DFT results

[RPBE] LiRh2Sn in No. 225: energy of formation = -0.53 eV per atom
[GGA-PBEsol] Sn2GeSiO8 in Cmmm, -2% uniaxial strain along [010]: longest distance from Si to its first shell of neighbours = 1.841 Å, mean transverse strain = 0.190 %
[SevenNet-l3i5 (machine-learned potential)] HNaSe in No. 57: volume = 20.4 Å³ per atom
[HSE06@PBE] AuKLi2O2 in No. 44: calculated band gap = 2.34 eV
[LDA] BrIn in No. 63: volume = 29.1 Å³ per atom [experiment: volume = 32.67 Å³/atom (diffraction)]
[PW91] BiRbTl2 in No. 225: calculated band gap = 0.00 eV
[r²SCAN] CoCu4O3 in No. 46: largest spin moment on one atom = 2.470 μB
[GGA-PBE] NiO2Pt in No. 166 (remark: not the ground state; doubtful: the run may have ended in a false, metastable or unconverged electronic or spin state): net moment = 0.00 μB per atom
[rSCAN] FeHfSe in No. 216, uniaxially strained by +1.2% along [111]: density of states at the Fermi level = 0.031 states/eV per atom
[r²SCAN+D3(BJ)] ReSe3TeW in No. 156, under 6 GPa pressure: density of states within about 0.2 eV of the Fermi level = 0.508 states/eV per atom
[SevenNet-0 (machine-learned potential)] rhombohedral BaO3Ti, uniaxially strained by -1.5% along [0001]: volume = 13.4 Å³ per atom [experiment: unstrained BaO3Ti (R3m): volume = 12.84 Å³/atom (diffraction)]
[r²SCAN] Ge3N2O3 in No. 36 (remark: doubtful): hole mass (harmonic mean over directions) = 1.097 m_e
[GGA-PBEsol] As4CZr4 in No. 139, under 6 GPa pressure: volume = 24.0 Å³ per atom
[GGA-PBEsol] AlGaIn2O6 in No. 146, uniaxially strained by +2% along [0001]: calculated band gap = 2.13 eV
[GGA-PBE] Ca3O4Zn in No. 166: mean electron mass = 0.46 electron masses
[PBE+rVV10L] ε-Cu3Sn in No. 59: energy of formation = -0.02 eV per atom [experiment: formation enthalpy = -32.8 kJ/mol (orthorhombic Cu3Ti type)]